Calculations on RuNiCu5Al (Pmm2) (at 2 GPa) with r²SCAN yield a distance from Al to its farthest first-shell neighbor of 2.604 angstrom and a volumetric strain of -1.077 %.
Calculations on Mn6 S1 Te5 (R3, #146) (uniaxial strain ε = -0.8% along [11-20]) with GGA-PBEsol yield a volume of 20.2 Å3/atom.
With r2SCAN+rVV10, we obtain for CsLaSn2O6 (P4/mmm) (-0.5% uniaxial strain along [001]) a me* of 0.21 m_0.
With r²SCAN, we obtain for Ga1 Hf4 Ru5 (P4/mmm, #123) an E_f of -0.79 eV per atom.
Calculations on Au2CO3 (P21/m) with HSE06 yield a calculated lowest direct bandgap of 2.479 eV.
With r²SCAN, we obtain for Hf2 Ta1 W6 (C2/m, #12) (in the unit cell of Ti2TaW6) an average nearest-neighbor distance of 2.718 angstrom and an average nearest-neighbor distance at the 14-coordinate Hf site of 2.940 angstrom.
Calculations on Cu1 S2 Sc1 (R-3m, #166) with HSE06 yield a me* of 0.70 m_0.
With HSE06, we obtain for Ge2ZrSnO6 (P4/mmm) a calculated band-gap energy of 2.52 eV.
With GGA-PBEsol, we obtain for As4 La3 P2 Y3 (C2, #5) (uniaxial strain ε = +1.5% along [010]) an electronic DOS in a window of about ±0.4 eV centered on the Fermi energy of 0.166 states/eV per atom, an E(ε) − E(0) of 1.805 meV per atom and a uniaxial normal stress (compression negative) of 1.528 GPa.
Calculations on SnZrO3 (Amm2) with WC yield an orientationally averaged effective hole mass (harmonic average) of 0.537 m_0.
With DSH, we obtain for K2NiF4-type Ca2SiO4 (I4/mmm) (at 8 GPa) a calculated lowest direct bandgap of 8.622 eV.
With GGA-PBEsol, we obtain for Co1 Ni7 (R-3m, #166) (in the unit cell of Mn7Co) a net magnetic moment μ of 0.72 μB per atom.
With optB88-vdW, we obtain for Zr2NbRh2 (Immm) an electronic DOS in a window of about ±0.2 eV centered on the Fermi energy of 0.950 states/eV per atom.
With GGA-PBEsol, we obtain for InGa2NAsP (Pm) a volume of 19.3 Å3/atom.
With GGA-PBEsol, we obtain for Ge8Bi2AsP3 (Pm) (on the lattice of Sn8Bi2AsP3) an electronic DOS in a window of about ±0.4 eV centered on the Fermi energy of 0.330 states/eV per atom.
With r²SCAN, we obtain for Ba4 Bi1 O8 Y1 (Cmmm, #65) (in the unit cell of Ba4YSbO8) a calculated lowest direct bandgap of 2.490 eV.
Calculations on Sn2PtS3Se3 (P3m1) (+0.8% biaxial strain in the (0001) plane) with r2SCAN+D3(BJ) yield an E(ε) − E(0) of 1.437 meV per atom and a mean in-plane normal stress in the tension-positive convention of 1.266 GPa.
With HSE06+D3, we obtain for C26H8F4N4S2 (P21/c, #14) (at a pressure of 1 GPa) a calculated lowest direct bandgap of 0.777 eV and an orientationally averaged effective hole mass (harmonic average) of 2.810 m_0.
Calculations on Mg1 Pb4 S2 Se3 (R-3m, #166) with r²SCAN yield a ΘD (elastic) of 224.1 K.
Calculations on ordered Ga0.5Al0.5Te0.375Se0.125S0.5 (P3m1, #156) with PBEsol0 yield a calculated band-gap energy of 2.40 eV.
Calculations on Mo3 Ta2 V2 (C2/m, #12) with PET-MAD-S 1.6 (machine-learned potential) yield a frequency of the lowest Γ-point optical mode (negative values denote imaginary frequencies) of 122.0 1/cm.
Calculations on As1 Li1 Sr1 (P63/mmc, #194) with WC yield a volume of 23.3 Å3/atom. When As1 Li1 Sr1 (Pnma) is measured, the volume is 23.13 Å³/atom (295 K, diffraction).
With r²SCAN, we obtain for Be1 Cu2 S4 Si1 (Aem2, #39) a me* of 0.46 m_0.
With GW (G0W0@r2SCAN), we obtain for C10H2F4O2S (P-1, #2) (at a pressure of 4 GPa) a calculated lowest direct bandgap of 5.449 eV.